Calculated properties

Task: estimate the EAM (force field) result for B2 AlCo.
Answer: cell volume per atom 10.9 A^3/atom

Q: What does DFT (PBEsol) give for Sb₂GaP₃ (Imm2, #44)?
A: The Hill shear modulus is 26.53 GPa and the Hill Young's modulus E_H is 60.47 GPa.

Q: What does DFT-LDA give for HfWZr2Si4 (Pm)?
A: The DOS within ~0.2 eV of E_F is 0.486 states/eV per atom.

Task: estimate the AM05 result for CuAu-type BiNa.
Answer: DOS within ~0.2 eV of E_F 0.405 states/eV per atom and avg. Fermi velocity v_F 9.605 10⁵ m/s

Q: What does DFT (PBE) give for PbSnBi2 (P3m1) (on the lattice of PbGeBi2) (remark: doubtful)?
A: The avg. Fermi velocity v_F is 6.593 10⁵ m/s.

Task: estimate the PBE+D3(BJ) result for lithium formate monohydrate (LiCH₃O₃) (ε_biax = -1% in the (001) plane).
Answer: cell volume per atom 9.5 A^3/atom

Q: What does MACE-MPA-0 (machine-learned potential) give for Pb3ZrTi2O9 (Pmm2) (remark: doubtful: it relaxed to a cell whose proportions differ from the given one's by over 8%)?
A: The ΔH_f is -2.51 eV per atom.

Task: estimate the DFT (PBE) result for InGaAl2O6 (R3).
Answer: average electron effective mass 0.28 mₑ

Task: estimate the DFT (PBE) result for NbHfGe₂O₈ (P4̄m2, #115) (at a pressure of 4.5 GPa).
Answer: cell volume per atom 10.6 A^3/atom

Task: estimate the DFT (PBEsol) result for ScLiF₄ (Cmmm, #65) (at a pressure of 1 GPa).
Answer: a-axis lattice constant 6.534 Å, b lattice parameter 6.566 Å, c lattice constant 3.196 Å, crystal density 3.098 g cm⁻³, nearest-neighbor distance averaged over all atoms 1.980 Å and mean distance d_avg of the 6 nearest atoms from the Li site 2.040 Å

Task: estimate the SevenNet-0 (machine-learned potential) result for WReO6 (P4/mmm) (-2.4% biaxial strain in the (001) plane).
Answer: cell volume per atom 13.4 A^3/atom

Q: What does DFT (PBE) give for Hg3Bi (Fm-3m)?
A: The avg. Fermi velocity v_F is 7.517 10⁵ m/s, the elastic stiffness constant C11 is 33.76 GPa, the elastic stiffness constant C12 is 37.76 GPa and the elastic stiffness constant C44 is -8.20 GPa.

Task: estimate the DFT (PBE) result for Ga₆In₆CoPr₄ (Im3̄m, #229).
Answer: cell volume per atom 22.8 A^3/atom

As measured, YOF (R-3m) has a band gap of 7.2 eV (powder).
Task: estimate the DFT (PBE) result for rhombohedral YOF.
Answer: calculated minimum direct energy gap 5.064 eV

Task: estimate the PET-OMat-S (machine-learned potential) result for MoWN₂ (P3̄m1, #164).
Answer: cell volume per atom 10.1 A^3/atom

Q: What does DFT (PBEsol) give for Zn₅Mg₃O₈ (Cm, #8)?
A: The d_min(O–first shell) is 1.962 Å and the longest O–neighbour distance in the first coordination sphere is 1.996 Å.

Q: What does DFT-LDA give for MoW₂Nb₂ (I4/mmm, #139) (ε_biax = +3% in the (001) plane)?
A: The DOS within ~0.2 eV of E_F is 0.565 states/eV per atom, the strain energy per atom is 42.55 meV atom⁻¹ and the mean in-plane normal stress in the tension-positive convention is 13.72 GPa.

Q: What does r2SCAN meta-GGA give for NbSi₃C₄ (P3m1, #156)?
A: The calculated band gap E_g is 0.00 eV.

In the lab, VTaO5 (Pnma) shows a volume of 16.19 Å³/atom (diffraction).
Task: estimate the AM05 result for VTaO₅ (I4mm, #107).
Answer: cell volume per atom 17.1 A^3/atom

Task: estimate the MACE-MPA-0 (machine-learned potential) result for PbSnBa₂O₆ (P4/mmm, #123).
Answer: elastic stiffness constant C44 58.85 GPa, isotropic Poisson ratio (VRH) 0.258, longitudinal acoustic velocity (polycrystalline average) 5.183 km/s, aggregate shear-wave velocity V_S 2.959 km/s and Debye temperature from elastic constants 391.8 K

Experiment gives CdIn2S4 (Fd-3m) a volume of 22.48 Å³/atom (diffraction).
Task: estimate the AM05 result for CdIn2S4 (Fd-3m).
Answer: cell volume per atom 23.0 A^3/atom

Q: What does DFT-LDA give for TiPS₃ (R3̄, #148)?
A: The DOS within ~0.2 eV of E_F is 0.548 states/eV per atom, the spin polarisation near the Fermi level is 10.91 % and the largest atomic spin magnetic moment is 0.349 μ_B.

Q: What does TPSS give for CoCu2 (P-3m1)?
A: The DOS within ~0.2 eV of E_F is 0.640 states/eV per atom, the avg. Fermi velocity v_F is 4.572 10⁵ m/s, the spin polarisation near the Fermi level is -49.38 % and the largest atomic spin magnetic moment is 1.526 μ_B.

Q: What does GFN1-xTB (tight binding) give for B₂NAs (P6̄m2, #187) (remark: doubtful: it relaxed to a cell whose proportions differ from the given one's by over 8%)?
A: The cell volume per atom is 12.3 A^3/atom.